Simulation summary

InSnAs (F-43m); PET-OMat-S (machine-learned potential); mean atomic volume 30.2 Å3/atom
orthorhombic intermetallic VCrPt4 (Pmmm); MACE-MPA-0 (machine-learned potential); mean atomic volume 14.7 Å3/atom
trigonal beryllium zinc selenide BeZn2Se3 (P3m1), at 1 gigapascals; CHGNet 0.3.0 (machine-learned potential); mean atomic volume 21.0 Å3/atom
orthorhombic strontium magnesium bismuth antimonide Sr2Mg4BiSb3 (Amm2); PBEsol+D3(BJ); mean atomic volume 27.3 Å3/atom
orthorhombic hafnium zirconium chromium nitride Hf2ZrCrN2 (Amm2); HISS (remark: doubtful); mean atomic volume 14.7 Å3/atom
tetragonal rubidium chloride RbCl2 (I4/mmm); DFT-HSE06; mean atomic volume 38.7 Å3/atom
tetragonal potassium gold phosphide KAu2P2 (I4/mmm); PET-MAD-S 1.6 (machine-learned potential); mean atomic volume 20.0 Å3/atom
Sr2TaNbO7 (Cm); SevenNet-l3i5 (machine-learned potential); mean atomic volume 18.4 Å3/atom
orthorhombic intermetallic TaWRu3 (Cmcm); DFT-PBEsol; mean atomic volume 15.0 Å3/atom
tetragonal gold indium palladium antimonide Au2InPd2Sb (P-4m2); DFT-HSE06; mean atomic volume 20.8 Å3/atom
AlB2-type ScB2 (P6/mmm), ε_[0001] = +3%, uniaxial; DFT (LDA); mean atomic volume 9.8 Å3/atom; vs experiment: unstrained ScB2 (P6/mmm): volume 10.08 Å³/atom (diffraction)
orthorhombic gallium aluminum nitride GaAl2N3 (Imm2); r²SCAN+D3(BJ)-ATM; mean atomic volume 10.7 Å3/atom
tetragonal intermetallic NbAuAl2 (P4/mmm), biaxial ε∥ = +2%, (100) plane; r²SCAN+SOC; mean atomic volume 16.4 Å3/atom
trigonal In2AlAsSb2 (P3m1), biaxial ε∥ = +2%, (0001) plane; DFT-HSE06; mean atomic volume 31.7 Å3/atom
hexagonal intermetallic Au3Pd (P63/mmc); vdW-DF-cx; mean atomic volume 16.7 Å3/atom
tetragonal calcium gallium aluminum telluride CaGaAlTe4 (P4/nbm); DFT-r2SCAN; mean atomic volume 31.8 Å3/atom
cubic Ca6ZrSe2S6 (Fm-3m); DFT-HSE06; mean atomic volume 25.1 Å3/atom
BaBi2O4 (C2/m); rVV10; mean atomic volume 19.7 Å3/atom
TiCuAl6 (P4/mmm); DFT-HSE06; mean atomic volume 15.4 Å3/atom
Ag2MnZrSe4 (Fmm2); DFT-HSE06; mean atomic volume 27.5 Å3/atom
SrZnO2 (R-3m); DFT-r2SCAN; mean atomic volume 18.9 Å3/atom; vs experiment: SrZnO2 (Pnma): volume 13.90 Å³/atom (diffraction)
tetragonal cesium sodium osmium oxide CsNaOsO4 (I-4); MACE-MPA-0 (machine-learned potential); mean atomic volume 23.8 Å3/atom
Nb2AlC (R-3m); PET-MAD-S 1.6 (machine-learned potential); mean atomic volume 14.6 Å3/atom
cubic AlAs; SG4; mean atomic volume 22.7 Å3/atom; vs experiment: volume 22.67 Å³/atom (diffraction)